compound, symmetry, case, theory, remark, result, lab value
WMoSe4, P-6m2, -, HSE06, "doubtful: the step to a band edge, which was taken from another method's bands, may not hold here", theoretical widest DOS gap near the Fermi level EF 1.405 eV; theoretical occupied-unoccupied gap 1.405 eV, "Mo0.5W0.5Se2 (monolayer, P63/mmc): optical gap = 1.57 eV (monolayer, 300 K, photoluminescence)"
ordered GeS0.5Se1.5, P3m1, -, PBE+D3, -, DOS within ~0.4 eV of EF 0.247 states/eV per atom, -
alpha-germanium monosulfide, -, "two-dimensional crystal, 2 monolayers", r2SCAN+rVV10, -, ionization energy 5.14 eV, "GeS (orthorhombic layered, Pnma): ionisation energy = 5.74 eV (XPS)"
cubic CsO4Cl(001), -, slab thickness = 12.1 Å, PBE, -, ionization energy 6.98 eV, -
GaAlP2, R3m, "neutral Al-on-Ga antisite (site 1 of 2), under -2.4% of biaxial strain in the (0001) plane ({111} on the underlying cubic axes), 32-atom cell", PBEsol, -, mean radial shift ⟨Δr⟩ of the defect's first neighbours (negative if inward) 0.005 angstrom; largest displacement of a host atom 0.008 angstrom, -
ordered Mg0.5Zn0.5Te(110), Pmc21, slab thickness = 11.6 Å, HSE06@PBE, -, theoretical smallest direct gap 2.718 eV, -
ordered K1.5Na0.5TeO4, P-3m1, -, r2SCAN, doubtful: it includes the strain energy of another functional's geometry, formation enthalpy -1.56 eV atom⁻¹, -
CaGa2, -, "film with its surfaces parallel to the (10-10) planes, approximately 8 Å thick", PBEsol+D3(BJ), -, work function Φ 4.54 eV, -
ordered Na0.5Li1.5CO3, C2/m, -, PBEsol, -, average electronic part of the relative permittivity 2.467; mean long-wavelength refractive index 1.571, -
ordered Cd0.5Hg0.5S, Cm, -, Stillinger-Weber (force field), -, CdS–HgS mixing energy (P63mc endmembers as reference) 0.035 meV/atom, -
TiMo3N2(010), Imm2, slab thickness = 8.4 Å, r2SCAN, doubtful: it includes the strain energy of another functional's geometry, γ_surf 2.01 J/m2, -
hexagonal gallium telluride, P63/mmc, -, LDA, -, average volume per atom 29.3 Å^3/atom, GaTe (C2/m): volume = 29.94 Å³/atom (diffraction)